DFT-PBEsol run on MgTi4Ag2Zn (R-3m) finished: cell volume per atom = 16.8 Å³/atom
DFT-r2SCAN run on ScPt5Sn2 (I4/mmm, #139) finished: cell volume per atom = 17.1 Å³/atom
DFT-HSE06 run on Hf5Ir (C2/m) finished: cell volume per atom = 20.9 Å³/atom
SevenNet-0 (machine-learned potential) run on SnCu3O4 (Pc, #7) (remark: doubtful: it relaxed to a cell whose proportions differ from the given one's by over 8%) finished: cell volume per atom = 12.8 Å³/atom
PET-OMAD-S (machine-learned potential) run on PbGa2Se2Te2 (Cccm, #66) finished: cell volume per atom = 28.4 Å³/atom
PET-OMAD-S (machine-learned potential) run on V5Se4 (I4/m, #87) finished: cell volume per atom = 15.3 Å³/atom
DFT-r2SCAN run on BeHgGe2P4 (Fmm2, #42) finished: cell volume per atom = 19.7 Å³/atom
DFT-r2SCAN run on yuanjiangite (AuSn), uniaxial strain ε = +1.5% along [0001] finished: cell volume per atom = 23.1 Å³/atom; vs lab value: unstrained AuSn (P63/mmc): volume 22.35 Å³/atom (diffraction)
r²SCAN+D3(BJ) run on CdSnO2 (Pmm2, #25) finished: cell volume per atom = 16.7 Å³/atom
DFT-HSE06 run on SrAg4Sb4 (I4/m) finished: cell volume per atom = 29.2 Å³/atom
PET-MAD-S 1.6 (machine-learned potential) run on hexagonal molybdenum phosphide finished: cell volume per atom = 14.4 Å³/atom; vs lab value: volume 14.35 Å³/atom (diffraction)
DFT-PBEsol run on PdTa2O6 (Cmmm) finished: cell volume per atom = 11.8 Å³/atom
DFT-r2SCAN run on CuHSe (Ama2) finished: cell volume per atom = 15.3 Å³/atom
DFT-PBEsol run on 33R-silicon carbide, under 8 GPa pressure finished: cell volume per atom = 10.0 Å³/atom; vs lab value: SiC (P3m1) at ambient pressure: volume 10.33 Å³/atom (diffraction)
SevenNet-l3i5 (machine-learned potential) run on Fe6Ga2N (P4/mmm, #123) finished: cell volume per atom = 11.3 Å³/atom
MACE-MPA-0 (machine-learned potential) run on LaAu2CdGa2 (P-3m1, #164) finished: cell volume per atom = 21.6 Å³/atom
rev-vdW-DF2 run on TiPt2Al (P4/mmm, #123), biaxially strained by -2% in the (001) plane finished: cell volume per atom = 14.6 Å³/atom
DFT-PBEsol run on Pb3STeSe (C2/m) finished: cell volume per atom = 29.0 Å³/atom
DFT-r2SCAN run on FeCo2S4 (C2/m, #12) (remark: doubtful: it relaxed to a cell whose proportions differ from the given one's by over 8%) finished: cell volume per atom = 14.8 Å³/atom
TM run on CaLaY2Te4 (P2/m, #10) finished: cell volume per atom = 30.3 Å³/atom
HSE06+D3 run on C11H8BrN3O (P-1, #2), under 2 GPa pressure finished: cell volume per atom = 9.6 Å³/atom; vs lab value: C11H8BrN3O (P-1) at ambient pressure: volume 11.07 Å³/atom (298 K, diffraction)
DFT-PBEsol run on Ag3HfCl7 (Cm, #8) finished: cell volume per atom = 25.4 Å³/atom
DFT-r2SCAN run on Pd7Pb (Fm-3m) finished: cell volume per atom = 15.9 Å³/atom
r²SCAN+D3(BJ) run on tetrafluoroethylene (P2_1/c, #14), under 4 GPa pressure finished: cell volume per atom = 10.0 Å³/atom
PET-MAD-S 1.6+D3(BJ) (machine-learned potential) run on CsKTi2O12I2 (C2, #5) finished: cell volume per atom = 16.4 Å³/atom
DFT-PBEsol run on BeAu2GeO4 (I-4, #82) finished: cell volume per atom = 11.9 Å³/atom
DFT-r2SCAN run on NbRu5Al4 (P4/mmm, #123), under 1.5 GPa pressure finished: cell volume per atom = 13.8 Å³/atom
DFT-HSE06 run on Zr2Au4Mg3 (P-3m1, #164) finished: cell volume per atom = 19.1 Å³/atom
DFT-HSE06 run on KAgGe2H6 (Pm, #6) finished: cell volume per atom = 18.8 Å³/atom
SOGGA run on Zr6C3N (C2, #5) finished: cell volume per atom = 15.0 Å³/atom
SCAN0 run on zincblende SiSn, biaxially strained by +1.5% in the (111) plane finished: cell volume per atom = 27.2 Å³/atom
DFT-r2SCAN run on La3AsS3 (P21/m) finished: cell volume per atom = 29.2 Å³/atom